DFT results

## Fe₃Hf₄Mn in P4/mmm, tetragonal
r²SCAN results
heat of formation: -0.09 eV atom⁻¹

## B2 YZn in Pm3̄m, cubic
PBEsol results
theoretical density: 5.867 g/cc
mean NN distance: 3.050 Å
lattice parameter a: 3.521 Å
⟨dNN⟩ (Zn site, 8-fold coordination): 3.050 Å
experiment: a = 3.578 Å (diffraction)

## Hf2In2C in R-3m
rMS-RPBEl results
heat of formation: -0.58 eV atom⁻¹

## Mn6Si3Ge in R3m, at 12 GPa
PBEsol results
theoretical VBM–CBM gap: 0.00 eV